Task: estimate the DFT (LDA) result for VTaNbC$_{3}$(010) (space group Imm2) (4.4 Å slab).
Answer: calculated energy gap 0.00 eV

Task: estimate the DFT (PBEsol) result for a substitutional Zn impurity at the Si site (next to 1 Co, 3 Ni and 3 Pt) in CoPt$_{2}$NiSi$_{2}$ (space group R3m) (with 25% zinc).
Answer: DOS within ~0.4 eV of E$_{F}$ 0.712 states/eV per atom, near-E$_{F}$ spin polarization -12.55 %, net μ$_{spin}$ per cell 0.474 μB and maximum site-projected spin moment 0.374 μB

Q: What does PBE+D3(BJ) give for a sheet of ScSbSeTe2 (space group R3m) (2 layers)?
A: The cleavage energy E$_{cl}$ is 0.75 J/m^2.

Task: estimate the DFT (PBEsol) result for InScN2 (space group Cm).
Answer: mean atomic volume 14.7 Å3/atom

Q: What does DFT (r2SCAN) give for a neutral Ge self-interstitial in LaAl$_{2}$Ge$_{2}$ (space group P$\bar{3}$m1) (biaxially strained by -1.5% in the (0001) plane, cell of 45 atoms)?
A: The DOS within ~0.4 eV of E$_{F}$ is 0.352 states/eV per atom.

Task: estimate the DFT (PBEsol) result for BaCdSbF(100) (space group P4/nmm) (6.8 Å slab).
Answer: E$_{vac}$ − E$_{CBM}$ 2.86 eV

Q: What does DFT (PBEsol) give for SiGeO$_{4}$ (space group P1)?
A: The lattice parameter a is 4.984 Å and the unit-cell parameter b is 7.187 Å.

Task: estimate the DFT (r2SCAN) result for Co$_{3}$ZnF$_{8}$ (space group P2/m).
Answer: calculated energy gap 1.51 eV

Task: estimate the PET-MAD-S 1.6 (machine-learned potential) result for Li$_{2}$AuGa(110) (space group F$\bar{4}$3m) (4.4 Å slab).
Answer: surface energy 0.75 J/m^2

Q: What does DFT (PBEsol) give for PtNiCuAl$_{3}$ (space group R3m)?
A: The DOS within ~0.4 eV of E$_{F}$ is 0.499 states/eV per atom.

Q: What does rev-vdW-DF2 give for a sheet of CdH2O2 (space group P-3m1) (2 layers) (remark: doubtful)?
A: The harmonic mean of the directional hole effective masses is 1.149 mₑ.

Q: What does DFT (PBE) give for a substitutional O impurity at the N site (next to 3 Al and 3 Sc) in Sc$_{3}$Al$_{2}$N$_{5}$ (space group R$\bar{3}$m) (with 20% oxygen)?
A: The lattice parameter a is 3.071 Å, the cell parameter along the c axis is 38.09 Å, the average nearest-neighbor distance at the 6-coordinate dopant site is 2.251 Å and the atomic volume change ΔΩ/Ω$_{0}$ is 0.574 %.

Task: estimate the r2SCAN+rVV10 result for Pb$_{2}$HfTiO$_{6}$ (space group P4/mmm) (remark: doubtful: it includes the strain energy of another functional's geometry).
Answer: enthalpy of formation -2.75 eV atom⁻¹

Q: What does r2SCAN+D3(BJ) give for a neutral Pb self-interstitial in PbBi$_{4}$Te$_{7}$ (space group P$\bar{3}$m1) (supercell size: 36 atoms)?
A: The max. displacement of host atoms is 0.512 Å.

Task: estimate the MACE-MPA-0 (machine-learned potential) result for Sr$_{2}$TiSnO$_{6}$ (space group Fm$\bar{3}$m).
Answer: enthalpy of formation -2.82 eV atom⁻¹

Q: What does MACE-MPA-0 (machine-learned potential) give for ZnCd$_{3}$S$_{3}$Se (space group Amm2)?
A: The mean atomic volume is 25.6 Å3/atom.

Q: What does DFT (PBEsol) give for the (101) surface of KAlTe2 (space group I4/mcm) (8.0 Å film)?
A: The surface energy is 0.38 J/m^2.

Task: estimate the HSEsol result for Al$_{3}$P$_{2}$As (space group P3m1).
Answer: calculated largest energy gap near the Fermi level 1.976 eV and calculated HOMO-LUMO energy gap ΔE$_{HL}$ 1.976 eV

Q: What does DFT (PBE) give for Sn$_{2}$Si$_{2}$Ge$_{3}$C (space group Cm)?
A: The mean atomic volume is 22.1 Å3/atom.

Q: What does PET-OMat-S (machine-learned potential) give for Li$_{3}$Cl$_{2}$Br (space group I4/mmm)?
A: The mean atomic volume is 18.4 Å3/atom.

Task: estimate the DFT (PBEsol) result for Cu$_{2}$HfP$_{2}$ (space group P$\bar{3}$m1).
Answer: lattice parameter a 3.759 Å, cell parameter along the c axis 6.068 Å, ρ$_{calc}$ 8.220 g/cc, mean nearest-neighbor separation 2.350 Å and minimum interatomic distance 2.277 Å
Measurements on Cu2HfP2 (P-3m1) find a = 3.799, c = 6.16 Å (powder).

Q: What does DFT (PBEsol) give for CuPt-ordered In$_{2}$SbAs(11$\bar{2}$0) (4.4 Å slab)?
A: The surface energy is 0.39 J/m^2.

Task: estimate the DFT (PBE) result for the (0001) surface of hcp Rh (space group P63/mmc) (4.4 Å film).
Answer: surface energy 1.92 J/m^2

Q: What does DFT (PBEsol) give for a neutral Sn-on-Ir antisite (site 2 of 2) in Ir3SnO8 (space group P2/m) (24-atom cell)?
A: The DOS within ~0.4 eV of E$_{F}$ is 0.432 states/eV per atom.

Q: What does DFT (PBEsol) give for α-TeO$_{2}$(101) (8.1 Å slab)?
A: The E$_{vac}$ − E$_{CBM}$ is 3.76 eV.

Task: estimate the DFT (PBE) result for SnGeSTe(11$\bar{2}$0) (space group R3m) (6.2 Å slab).
Answer: ionization potential (IP) 4.45 eV

Task: estimate the DFT (r2SCAN) result for neutral Ga on the Sb site (site 3 of 3) in In$_{4}$GaAs$_{2}$Sb$_{3}$ (space group Cm) (supercell size: 30 atoms).
Answer: average nearest-neighbor outward relaxation at the defect site -0.168 Å and max. displacement of host atoms 0.195 Å

Task: estimate the PW91 result for a free-standing 2D crystal of BiSbTe$_{3}$.
Answer: ionization potential (IP) 5.14 eV

Q: What does DFT (PBE) give for AgCuAl(11$\bar{2}$0) (space group R3m) (7.2 Å slab)?
A: The surface energy is 0.92 J/m^2.

Task: estimate the hybrid DFT (HSE06) result for Cl substituting for S (site 3 of 4) in InGa3S4 (space group P3m1) (1 in 16) (remark: doubtful).
Answer: calculated largest energy gap near the Fermi level 0.958 eV, net μ$_{spin}$ per cell 0.500 μB and maximum site-projected spin moment 0.053 μB

Q: What does SCAN give for a substitutional Ga impurity at the Cd site (next to 6 Se) in Cd$_{3}$SSe$_{2}$ (space group P$\bar{3}$m1) (1/12 substitution)?
A: The DOS within ~0.4 eV of E$_{F}$ is 0.073 states/eV per atom.

Q: What does rev-vdW-DF2 give for MoGeSi(110) (space group I4mm) (6.9 Å slab)?
A: The work function is 4.49 eV.